First-principles data

At the r2SCAN level, the Mn_{Cu} defect (4-fold site) in La2Cu3AuAs4 (C222) (1/9 substitution) shows a length of lattice vector a of 6.315 Å, a b lattice parameter of 6.301 Å, a c of 9.765 Å, an avg. dopant–NN distance (4 neighbors) of 2.647 Å and a ΔV_atom/V_atom of 0.786 %.
According to r2SCAN, Ag5Al (P4/mmm) has a length of lattice vector a of 2.913 Å and a c of 11.96 Å.
At the r2SCAN level, HfV3C4 (R-3m) shows a length of lattice vector a of 3.030 Å, a c of 29.46 Å, a density of 8.067 g cm⁻³, a ⟨dNN⟩ of 2.120 Å and a minimum interatomic distance of 2.098 Å.
At the r2SCAN level, the Si_{B} defect in In3BN4 (P-43m) (1/8 substitution) shows a length of lattice vector a of 4.661 Å, an avg. dopant–NN distance (4 neighbors) of 1.772 Å and a ΔV_atom/V_atom of 1.294 %.
At the HSE06+D3 level, CaOCl (C2/m) shows a length of lattice vector a of 6.233 Å, a b lattice parameter of 4.368 Å, a c of 8.788 Å, a density of 2.547 g cm⁻³, a ⟨dNN⟩ of 2.194 Å and a mean O NN distance of 1.475 Å.
According to r2SCAN, Sr3TiAl2O9 (P-3m1) has a length of lattice vector a of 5.423 Å, a c of 6.651 Å, a density of 4.986 g cm⁻³, a ⟨dNN⟩ of 2.065 Å and a mean separation ⟨d⟩ between strontium and its 12 closest neighbors of 2.713 Å.
At the r2SCAN level, AgCuNiSn (R-3m) shows a length of lattice vector a of 4.385 Å, a c of 21.50 Å, a density of 9.708 g cm⁻³, a ⟨dNN⟩ of 2.677 Å and a minimum interatomic distance of 2.667 Å.
At the PBEsol level, the Y_{Mo} defect (site 2 of 2) in beta′-MoO3 (1/8 substitution) shows a length of lattice vector a of 7.713 Å, a b lattice parameter of 7.771 Å, a c of 11.04 Å, an avg. dopant–NN distance (6 neighbors) of 2.189 Å and a ΔV_atom/V_atom of 8.277 %.
At the HSE06 level, InGa5N6 (C2) shows a length of lattice vector a of 10.22 Å, a b lattice parameter of 4.580 Å, a c of 6.473 Å, a density of 6.320 g cm⁻³, a ⟨dNN⟩ of 1.961 Å and an angle between the a and c axes of the conventional cell of 108.3 deg.
At the r2SCAN level, P substituting for S in LaPd3S4 (Pm-3n) (1 in 16) shows a length of lattice vector a of 6.764 Å, an avg. dopant–NN distance (3 neighbors) of 2.354 Å and a ΔV_atom/V_atom of -0.054 %.
At the r2SCAN level, Sb substituting for Te (next to 2 Pt and 1 Sn) in SnPtS2Te2 (Imm2) (1 in 8) shows a length of lattice vector a of 7.536 Å, a b lattice parameter of 7.983 Å, a c of 10.63 Å, an avg. dopant–NN distance (3 neighbors) of 2.719 Å and a ΔV_atom/V_atom of -0.133 %.
According to r2SCAN, YScAu2Ge2 (P3m1) has a length of lattice vector a of 4.374 Å and a c of 7.158 Å.
At the r2SCAN level, InS (Pnnm) shows a length of lattice vector a of 4.693 Å, a b lattice parameter of 10.67 Å and a c of 3.964 Å. In the lab, InS (Pnnm) shows a = 4.451, b = 10.65, c = 3.946 Å (orthorhombic, single crystal, 275 K, single-crystal X-ray diffraction, on the paper's own axes).
At the HSE06 level, Sr4SSe3 (P2/c) shows a length of lattice vector a of 7.610 Å, a b lattice parameter of 8.788 Å, a c of 7.607 Å, a density of 4.290 g cm⁻³, a ⟨dNN⟩ of 3.076 Å and an angle between the a and c axes of the conventional cell of 109.5 deg.
According to r2SCAN, HfZr4Zn5 (P4/mmm) has a length of lattice vector a of 3.312 Å, a c of 16.59 Å, a density of 7.941 g cm⁻³, a ⟨dNN⟩ of 2.863 Å and a minimum interatomic distance of 2.836 Å.
At the PBEsol level, Si substituting for Sn (site 2 of 2) in FeSn2 (Fmmm) (1 in 24) shows a length of lattice vector a of 5.227 Å, a b lattice parameter of 9.044 Å, a c of 9.082 Å, an avg. dopant–NN distance (15 neighbors) of 3.081 Å and a ΔV_atom/V_atom of -1.376 %.
According to r2SCAN, Hf5Ti2C7 (P-1) has a length of lattice vector a of 3.226 Å, a b lattice parameter of 7.216 Å and a c of 7.890 Å.
According to HSE06, Re substituting for Al (4-fold site) in theta-Al2O3 (C2/m) (12.5% Re) has a length of lattice vector a of 11.23 Å, a b lattice parameter of 2.895 Å, a c of 6.033 Å, an avg. dopant–NN distance (4 neighbors) of 2.016 Å and a ΔV_atom/V_atom of 0.917 %.
According to r2SCAN, the Zr_{Mg} defect in antifluorite Mg2Si (dopant: Zr, 3.85%) has a length of lattice vector a of 6.342 Å, an avg. dopant–NN distance (4 neighbors) of 2.696 Å and a ΔV_atom/V_atom of 0.171 %.
According to r2SCAN, Ge substituting for Ga in SrGa2B2O7 (R32) (25% Ge) has a length of lattice vector a of 4.937 Å, a c of 25.38 Å, an avg. dopant–NN distance (4 neighbors) of 1.887 Å and a ΔV_atom/V_atom of 1.663 %.
According to PBEsol, the Se_{Cl} defect in Cs2NaUCl6 (Fm-3m) (dopant: Se, 16.7%) has a length of lattice vector a of 10.83 Å, an avg. dopant–NN distance (2 neighbors) of 2.722 Å and a ΔV_atom/V_atom of -0.414 %.
According to r2SCAN, ZrRhCuSi2 (I-4m2) has a length of lattice vector a of 3.774 Å, a c of 10.33 Å, a density of 7.082 g cm⁻³, a ⟨dNN⟩ of 2.451 Å and a minimum interatomic distance of 2.305 Å.
According to r2SCAN, Co substituting for Ni in Sc2Ni (Fd-3m) (1 in 8) has a length of lattice vector a of 12.05 Å, an avg. dopant–NN distance (12 neighbors) of 2.858 Å and a ΔV_atom/V_atom of -0.415 %.
According to r2SCAN, Ti4GeC2Bi (P-6m2) has a length of lattice vector a of 3.188 Å and a c of 13.30 Å.